HSE06 hybrid DFT predicts that Cu2CdSiSeTe3 [Cm, no. 8] (-1% [100] uniaxial strain) has a volume of 26.7 A^3/atom.
GFN1-xTB (tight binding) gives c-BN ([110]–[001] shear strain: +2.25%) a computed Eg^dir of 9.434 eV. In the lab, BN (hexagonal (h-BN), P63/mmc) shows a smallest direct gap of 6.4 eV (film, 300 K, photocurrent spectroscopy).